{"formula": "CO2", "sg": "P42/mnm", "xc": "HSE06@PBE", "calculated minimum direct energy gap [eV]": 2.704}
{"formula": "BaMgSe2", "sg": "R-3m", "xc": "PBE+D4", "remark": "doubtful; without LO-TO splitting", "highest optical phonon frequency at Γ [cm-1]": 335}
{"formula": "SiO2", "sg": "C2", "xc": "DFT (LDA)", "calculated minimum direct energy gap [eV]": 5.540, "lab value": "SiO2 (P42/mnm): optical gap = 8.75 eV (single crystal, 290 K, optical absorption threshold)"}
{"formula": "Mn2Co4TlGa", "sg": "R-3m", "xc": "PET-OMat-S (machine-learned potential)", "formation enthalpy [eV/atom]": 0.05}